| formula | symmetry | case | functional | remark | result | measured |
|---|---|---|---|---|---|---|
| trigonal Sn₃S₂Se₂Te₂ | P3m1, trigonal | - | LDA | - | N(E) within ~0.2 eV of E_F 0.324 states/eV per atom | - |
| orthorhombic AuAg | Pmmn, orthorhombic | - | HSE06 | - | N(E) within ~0.2 eV of E_F 0.257 states/eV per atom | - |
| Y2ZnIn | P4/mmm | +1.2% uniaxial strain along [001] | MS0 | - | N(E) within ~0.2 eV of E_F 0.673 states/eV per atom; average Fermi velocity 3.654 10⁵ m/s; energy difference ΔE with respect to the unstrained lattice 0.570 meV/atom; uniaxial stress (+ tensile, − compressive) 0.754 GPa | - |
| orthorhombic Lu₃C | Immm, orthorhombic | - | rev-vdW-DF2 | - | N(E) within ~0.2 eV of E_F 1.075 states/eV per atom; average Fermi velocity 2.291 10⁵ m/s | - |
| tetragonal Co₃InAl₂ | P4/mmm, tetragonal | - | r2SCAN | - | N(E) within ~0.2 eV of E_F 0.453 states/eV per atom | - |
| WRu2Ga | P4/mmm | - | WC | - | N(E) within ~0.2 eV of E_F 0.632 states/eV per atom; average Fermi velocity 4.714 10⁵ m/s | - |
| rhombohedral IrPd | R3̄m, rhombohedral | - | vdW-DF2 | - | N(E) within ~0.2 eV of E_F 1.610 states/eV per atom; average Fermi velocity 3.824 10⁵ m/s; free-carrier plasma energy averaged over all directions 7.125 eV; basal-plane Drude plasma energy ħω_p 7.175 eV; free-carrier plasma energy in the c direction 7.026 eV; direction-averaged ρλ 4.953 10⁻¹⁶ Ω m² | - |
| orthorhombic Pt₂InZn | Pmmm, orthorhombic | - | PBEsol | - | N(E) within ~0.2 eV of E_F 0.254 states/eV per atom; G_VRH 50.56 GPa; Young's modulus (Voigt–Reuss–Hill average) 139.0 GPa; free-carrier plasma energy averaged over all directions 6.780 eV; direction-averaged ρλ 12.19 10⁻¹⁶ Ω m²; ν_VRH 0.375 | - |
| cubic YScAl₄ | F4̄3m, cubic | - | PBEsol+SOC | - | N(E) within ~0.2 eV of E_F 0.641 states/eV per atom | - |
| trigonal HfPbSe₃Te | P3m1, trigonal | - | SCAN+rVV10 | - | N(E) within ~0.2 eV of E_F 0.181 states/eV per atom | - |
| tetragonal Ba₂CaAu | P4/mmm, tetragonal | fixed Ba₂SrAu cell | BEEF-vdW | - | N(E) within ~0.2 eV of E_F 1.178 states/eV per atom; average Fermi velocity 3.020 10⁵ m/s | - |
| trigonal RhCu₂Al₃ | P3̄m1, trigonal | - | r2SCAN+SOC | - | N(E) within ~0.2 eV of E_F 0.218 states/eV per atom | - |
| monoclinic Zr₂WTiSi₄ | Pm, monoclinic | - | PBEsol | - | N(E) within ~0.2 eV of E_F 0.533 states/eV per atom; G_VRH 95.85 GPa; Young's modulus (Voigt–Reuss–Hill average) 242.2 GPa; ν_VRH 0.263; longitudinal sound velocity v_l (polycrystalline) 6.539 km/s; transverse acoustic velocity v_T in polycrystalline form 3.707 km/s | - |
| hexagonal CeCuGe | P6₃/mmc, hexagonal | - | AM05+SOC | - | N(E) within ~0.2 eV of E_F 2.899 states/eV per atom; maximum spin magnetic moment on a single atom 0.624 μ_B; magnitude of the largest atomic orbital magnetic moment 0.436 μ_B | ordered moment = 1.11 μB (for Ce, 1.5 K, neutron powder diffraction) |
| hexagonal TaIrNi | P6₃/mmc, hexagonal | - | HSE06 | - | N(E) within ~0.2 eV of E_F 0.188 states/eV per atom; G_VRH 115.9 GPa; Young's modulus (Voigt–Reuss–Hill average) 307.7 GPa; elastic constant C11 480.5 GPa; elastic constant C12 283.0 GPa; elastic constant C13 140.7 GPa | - |
| tetragonal Ti₂TaNi | P4/mmm, tetragonal | fixed Ti₂MoNi cell | OFR2 | - | N(E) within ~0.2 eV of E_F 1.120 states/eV per atom; average Fermi velocity 3.420 10⁵ m/s | - |
| tetragonal CuAg₈ | I4/mmm, tetragonal | - | WC | doubtful | N(E) within ~0.2 eV of E_F 0.245 states/eV per atom | - |
| rhombohedral SnCd₃Se₂Te₂ | R3m, rhombohedral | - | vdW-DF-cx | - | N(E) within ~0.2 eV of E_F 0.161 states/eV per atom | - |
| cubic Zr₈CN | Fm3̄m, cubic | - | r2SCAN | - | N(E) within ~0.2 eV of E_F 0.958 states/eV per atom | - |
| tetragonal TiAu₂ | P4/nmm, tetragonal | - | LDA | - | N(E) within ~0.2 eV of E_F 0.453 states/eV per atom | - |
| orthorhombic Zr₂WGe₂Si₄ | C222, orthorhombic | fixed Ta₂WGe₂Si₄ cell | PBEsol | - | N(E) within ~0.2 eV of E_F 0.226 states/eV per atom | - |
| NaGaSTe | P-3m1 | - | rVV10 | - | N(E) within ~0.2 eV of E_F 0.802 states/eV per atom | - |
| orthorhombic Ti₂VMoN₂ | Imm2, orthorhombic | uniaxial [001] strain of -3%, laterally clamped | r2SCAN | - | N(E) within ~0.2 eV of E_F 0.638 states/eV per atom; energy difference ΔE with respect to the unstrained lattice 9.110 meV/atom; uniaxial stress (+ tensile, − compressive) -8.313 GPa | - |
| tetragonal Ti₃Ni₂Ga | P4/mmm, tetragonal | fixed Sc₃Ni₂Ga cell | BEEF-vdW | - | N(E) within ~0.2 eV of E_F 1.242 states/eV per atom; DOS spin polarization near E_F 12.44 %; maximum spin magnetic moment on a single atom 0.612 μ_B | - |